| Formula | Space group | Case | experimental value | Method | Remark | Highest phonon wavenumber at q = 0 (without LO–TO splitting) [cm⁻¹] |
|---|---|---|---|---|---|---|
| SnSi3C4 | P-43m | +0.8% uniaxial strain along [111] | - | LDA | without LO-TO splitting | 796 |
| HgCdSe2 | P3m1 | - | - | PBEsol | without LO-TO splitting | 181 |
| HgBiS2 | P3m1 | - | - | PET-OMAD-S (machine-learned potential) | without LO-TO splitting | 277 |
| Li2AuGe | F-43m | - | - | PET-MAD-S 1.6 (machine-learned potential) | without LO-TO splitting | 379 |
| ordered Ta0.5Nb0.5WS2Se2 | P-6m2 | +1.6% biaxial strain parallel to (0001), zero out-of-plane strain | - | PBE+D3(BJ) | without LO-TO splitting | 387 |
| In2AlSbAs2 | P3m1 | biaxially strained by -1.6% in the (0001) plane | - | PET-OMat-S+D3(BJ) (machine-learned potential) | without LO-TO splitting | 346 |
| HfTeF2 | P4/mmm | biaxially strained by +1% in the (001) plane | - | PBEsol | without LO-TO splitting | 404 |
| wurtzite cadmium selenide | - | - | - | PBEsol+D3(BJ) | without LO-TO splitting | 196 |
| AuPt | P4/mmm | - | - | CHGNet 0.3.0 (machine-learned potential) | without LO-TO splitting | 119 |
| Ge2As2Te5 | P-3m1 | biaxially strained by +2.4% in the (0001) plane | - | LDA | without LO-TO splitting | 184 |
| CuO (cupric oxide) | P42/mmc | - | CuO (monoclinic (tenorite), C2/c): highest zone-centre phonon = 625 cm⁻¹ (powder, 300 K, Raman spectroscopy) | r2SCAN | without LO-TO splitting | 537 |
| ordered Mg0.5Zn0.5O | P3m1 | biaxially strained by +2% in the (0001) plane | - | PBEsol | without LO-TO splitting | 518 |